Computed values

With DFT-LDA, we obtain for Sr2CdO3 in I4/mmm, No. 139 (remark: without LO-TO splitting) a highest Γ-point phonon frequency of 505 cm^-1.

With MACE-MPA-0 (machine-learned potential), we obtain for lanthanum silver oxysulfide in Cmme, No. 67 a mean atomic volume of 19.6 Å^3/atom. In experiments on LaAgOS (P4/nmm), the volume is 18.74 Å³/atom (diffraction).

Calculations on Ag2ZnPbTe4 in I-4 with N12 yield a formation energy per atom of -0.11 eV/atom.

Calculations on K2CsOBr in P4/mmm with GAM (remark: doubtful: the gap is so narrow that the bands may be inverted) yield an electron band mass of 0.31 mₑ.

With MACE-MPA-0 (machine-learned potential), we obtain for Ru7Rh2 in P-31m an elastic stiffness c44 of 176.1 GPa, an isotropic Poisson ratio (VRH) of 0.241, an aggregate compressional wave velocity VP of 7.018 km/s, a shear sound speed (polycrystalline) of 4.097 km/s and an elastic Debye temperature θD of 560.3 K.

With r²SCAN+D3(BJ)-ATM, we obtain for MgYNO in Pmc21 (remark: without LO-TO splitting) a highest Γ-point phonon frequency of 543 cm^-1.

With HSE, we obtain for W2NbCN2 in Imm2, No. 44 a mean atomic volume of 11.0 Å^3/atom.

With PET-MAD-S 1.6 (machine-learned potential), we obtain for TaNb4W in C2/m, No. 12 a mean atomic volume of 17.8 Å^3/atom.

Calculations on MoVSi in P4/nmm with HSE yield a calculated bandgap energy of 0.00 eV.

With GGA-PBEsol, we obtain for Ba8PdPtP2 in C2/m, No. 12 a mean atomic volume of 45.8 Å^3/atom.

Calculations on RbLiTlSb in R3m, No. 160 with GGA-PBEsol yield a hole effective mass (harmonic mean over directions) of 0.386 mₑ, a shear modulus (VRH average) of 9.60 GPa, an E_Hill of 24.46 GPa, an elastic stiffness c11 of 37.36 GPa and an elastic stiffness c12 of 14.47 GPa.

Calculations on GaAl5P6 in P-4m2, No. 115 (under 4 GPa) with GFN1-xTB (tight binding) yield a mean atomic volume of 20.5 Å^3/atom.